First-principles data

Q: What does PBEsol give for hexagonal ScN in No. 186 (lattice parameters set to InN values)?
A: The arithmetic mean of the Voigt and Reuss shear moduli is 51.87 GPa, the E_VRH is 132.8 GPa, the C11 is 183.4 GPa, the C12 is 78.42 GPa and the C13 is 67.75 GPa.

Q: What does PBE give for trigonal Al₃As₂Sb in No. 156 (remark: doubtful)?
A: The static k value is 13.

Task: estimate the PBE result for tetragonal BaCaTi₂O₆ in No. 99 (uniaxial [110] strain of +2%).
Answer: computed smallest direct gap 2.251 eV

Task: estimate the AM05 result for tetragonal Li₂Pb₅ in No. 127 (remark: doubtful: the k-mesh, or the interpolation on it, may be too coarse).
Answer: near-Fermi-level density of states (DOS, window half-width ≈ 0.4 eV) 0.400 states/eV per atom

Q: What does PET-MAD-S 1.6 (machine-learned potential) give for hexagonal Rb₅CuSe₃ in No. 189?
A: The lowest ω_opt(Γ) (< 0 if imaginary) is 17.72 cm⁻¹.

Q: What does PBEsol give for CsSnI₂Br perovskite in No. 123 (+2% [100] uniaxial strain, lateral dimensions fixed) (remark: doubtful)?
A: The elastic strain energy is 2.238 meV atom⁻¹.

Q: What does PET-OMat-S (machine-learned potential) give for tetragonal HfNb₃S₈ in No. 121?
A: The formation enthalpy is -0.8 eV/atom.

Task: estimate the PET-OMAD-S (machine-learned potential) result for hexagonal ZnTe in No. 186.
Answer: bulk modulus 48 GPa
Measurements on ZnTe (F-43m) find a bulk modulus of 51 GPa.

Task: estimate the PBE result for Nb2O5 in Pmmn (-1% biaxial strain in the (010) plane).
Answer: computed smallest direct gap 2.740 eV
As measured, unstrained Nb2O5 (orthorhombic, Pbam) has a band gap of 3.5 eV.

Q: What does r2SCAN give for rhombohedral CuZnO₂ in No. 160?
A: The mean atomic volume is 11 Å^3/atom.

Task: estimate the LDA result for trigonal Fe₃MnPtNi in No. 156 (remark: doubtful).
Answer: electron spin polarization in an energy window around EF 7.91 %

Task: estimate the PBE result for hexagonal NiCuCd₄ in No. 180.
Answer: net spin moment 0.0 μB/atom

Task: estimate the MACE-MPA-0 (machine-learned potential) result for rhombohedral Al₅NP₂As₂ in No. 160 (remark: without LO-TO splitting).
Answer: highest phonon wavenumber at q = 0 (without LO–TO splitting) 671 cm⁻¹

Q: What does PBE+U give for CaNi2B2O7 in R-3c?
A: The net spin moment is 0.0 μB/atom.

Task: estimate the PBE+D3(BJ) result for rhombohedral Bi₂S₃ in No. 166.
Answer: direction-averaged hole mass mh (harmonic mean) 0.339 mₑ

Q: What does PBE+D3(BJ) give for monoclinic Hg₃S₂Te in No. 5 (C2-type order, 27% pairs of dissimilar atoms)?
A: The lattice constant a is 7.684 Å, the lattice constant b is 4.227 Å, the c lattice constant is 9.711 Å, the crystal density is 8.361 g/cm³ and the mean nearest-neighbour (NN) spacing is 2.472 Å.

Q: What does MACE-MPA-0+D3(BJ) (machine-learned potential) give for beta-InSe?
A: The mean atomic volume is 30 Å^3/atom.

Task: estimate the SevenNet-l3i5 (machine-learned potential) result for orthorhombic Al₄P₂AsSb in No. 25 (remark: without LO-TO splitting).
Answer: highest phonon wavenumber at q = 0 (without LO–TO splitting) 375 cm⁻¹

Q: What does PW91 give for rhombohedral GeScInTe₄ in No. 160?
A: The near-Fermi-level density of states (DOS, window half-width ≈ 0.2 eV) is 0.345 states/eV per atom.

Q: What does PBEsol give for monoclinic PtNi₃Ti₂Si₂ in No. 6?
A: The near-Fermi-level density of states (DOS, window half-width ≈ 0.2 eV) is 0.460 states/eV per atom.

Q: What does PBE give for monoclinic Al₈C₃Si₃ in No. 8 ((001) plane strained biaxially by -2%)?
A: The near-Fermi-level density of states (DOS, window half-width ≈ 0.4 eV) is 0.194 states/eV per atom and the mean in-plane stress (negative in compression) is -3.999 GPa.

Q: What does PW91 give for Mg2SSe in P-4m2?
A: The mean atomic volume is 25 Å^3/atom.

Q: What does PBEsol give for tetragonal Pb₂SnTiO₆ in No. 99?
A: The formation enthalpy is -1.9 eV/atom.

Q: What does MACE-MPA-0+D3(BJ) (machine-learned potential) give for tetragonal Cd₄Mg₃ZnTe₈ in No. 119?
A: The mean atomic volume is 34 Å^3/atom.